Calculated properties

We ran optB88-vdW on hexagonal Na<sub>3</sub>Sb in P6<sub>3</sub>/mmc and found that its volume is 29.5 Å3/atom. Experimentally, it has a volume of 29.48 Å³/atom (diffraction).

When GaO<sub>6</sub>Sc<sub>3</sub> in R3 is calculated with MACE-MPA-0 (machine-learned potential), the volume is 11.5 Å3/atom.

We ran CHGNet 0.3.0+D3(BJ) (machine-learned potential) on ordered Ga<sub>0.5</sub>Al<sub>0.5</sub>P in P3m1 (-0.5% uniaxial strain along [0001]) and found that its volume is 20.1 Å3/atom.

When rock-salt AlP in Fm-3m is calculated with DFT (PBEsol), the volume is 15.9 Å3/atom.

When FeNi<sub>2</sub>Ti<sub>2</sub>Zr in P2<sub>1</sub>/m (+2% biaxial strain in the (001) plane) is calculated with PET-OMAD-S (machine-learned potential), the volume is 14.2 Å3/atom.

We ran DFT (PBE) on O<sub>4</sub>SiZr in I4<sub>1</sub>/amd (+3% biaxial strain in the (100) plane) and found that its volume is 11.7 Å3/atom. In experiments on unstrained O4SiZr (I41/amd), the volume is 10.94 Å³/atom (diffraction).

When Cu3Al in Pmmn is calculated with DFT (PBEsol), the volume is 12.0 Å3/atom.

When ReW in Cmmm is calculated with MACE-MPA-0 (machine-learned potential), the volume is 15.4 Å3/atom.

When C<sub>2</sub>SiW in P3m1 is calculated with TPSS, the volume is 11.7 Å3/atom.

We ran PET-OMAD-S (machine-learned potential) on PbZn in Pm-3m and found that its volume is 22.8 Å3/atom.

When O<sub>2</sub>Ti in Fd-3m (-1.2% biaxial strain in the (001) plane) is calculated with Buckingham (force field), the volume is 25.4 Å3/atom. As measured, unstrained O2Ti (P42/mnm) has a volume of 10.39 Å³/atom (diffraction).

When NaFeO2 in C2/m (+1% uniaxial strain along [001]) is calculated with PET-OMat-S (machine-learned potential), the volume is 11.0 Å3/atom. Experimentally, unstrained NaFeO2 (Pna21) has a volume of 13.60 Å³/atom (diffraction).

When Cd<sub>3</sub>Se<sub>2</sub>Te<sub>2</sub>Zn in Cm is calculated with PET-OMat-S+D3(BJ) (machine-learned potential), the volume is 29.9 Å3/atom.

When ordered Hf<sub>0.75</sub>Zr<sub>0.25</sub>Mo<sub>2</sub> in R3m (-0.8% biaxial strain in the (0001) plane) is calculated with PET-OMAD-S (machine-learned potential), the volume is 17.5 Å3/atom.

When BBe<sub>2</sub>F<sub>2</sub>KO<sub>3</sub> in R32 (started as C2) is calculated with DFT (PBEsol), the volume is 11.8 Å3/atom. When it is measured, the volume is 11.78 Å³/atom (diffraction).

We ran MACE-MPA-0 (machine-learned potential) on CaO<sub>6</sub>SrTi<sub>2</sub> in Cmcm and found that its volume is 11.9 Å3/atom.

We ran DFT (PBEsol) on YZnGaO4 in R3m (-0.8% biaxial strain in the (10-10) plane) and found that its volume is 12.1 Å3/atom.

We ran DFT (PBE) on BaCd2P2 in P-3m1 (-0.8% biaxial strain in the (0001) plane) and found that its volume is 25.8 Å3/atom.

We ran AM05 on BiMn in P6<sub>3</sub>/mmc (+2.4% biaxial strain in the (0001) plane) and found that its volume is 22.6 Å3/atom. Experimentally, unstrained BiMn (P63/mmc) has a volume of 24.50 Å³/atom (diffraction).

When Ba2SnTiO6 in Fm-3m is calculated with PET-MAD-S 1.6 (machine-learned potential), the volume is 13.4 Å3/atom.

When KLiTaNbO6 in R3 is calculated with SevenNet-l3i5 (machine-learned potential), the volume is 13.0 Å3/atom.

When ordered ZrBr<sub>2.5</sub>Cl<sub>1.5</sub> in P1 (+1.2% biaxial strain in the (010) plane) is calculated with PET-OMat-S+D3(BJ) (machine-learned potential), the volume is 31.5 Å3/atom.

When Ag<sub>2</sub>Br<sub>6</sub>Sn in Fm-3m is calculated with PET-OMAD-S (machine-learned potential), the volume is 28.5 Å3/atom.

When Ce2RuAlO6 in P4/mmm is calculated with SevenNet-0 (machine-learned potential), the volume is 11.5 Å3/atom.

We ran SevenNet-0 (machine-learned potential) on TaW2Mo in P2/m (-1% uniaxial strain along [010]) and found that its volume is 16.6 Å3/atom.

When orthorhombic RbH2PO4 in Fdd2 is calculated with r2SCAN meta-GGA, the volume is 13.3 Å3/atom. Experiment gives it a volume of 13.04 Å³/atom (diffraction).

We ran PET-OMat-S (machine-learned potential) on ordered SrSe<sub>0.25</sub>S<sub>0.75</sub> in Pm-3m and found that its volume is 28.8 Å3/atom.

We ran SevenNet-0 (machine-learned potential) on O<sub>6</sub>Si<sub>2</sub>Zr in C222 (+2.4% biaxial strain in the (001) plane) and found that its volume is 17.9 Å3/atom.

When BiInO<sub>2</sub>S in I4mm is calculated with DFT (PBE), the volume is 17.2 Å3/atom.

When CoF<sub>4</sub>Li in P2<sub>1</sub>/c (spins ferromagnetic) is calculated with DFT (PBE), the volume is 11.2 Å3/atom. Measurements on CoF4Li (P21/c) find a volume of 10.65 Å³/atom (diffraction).

When NiAs-type NiSb (+1% uniaxial strain along [0001]) is calculated with DFT (PBEsol), the volume is 16.9 Å3/atom. As measured, unstrained NiSb (P63/mmc) has a volume of 17.28 Å³/atom (diffraction).

We ran PET-OMat-S+D3(BJ) (machine-learned potential) on CsNaPb2Cl6 in P4/mmm and found that its volume is 37.0 Å3/atom.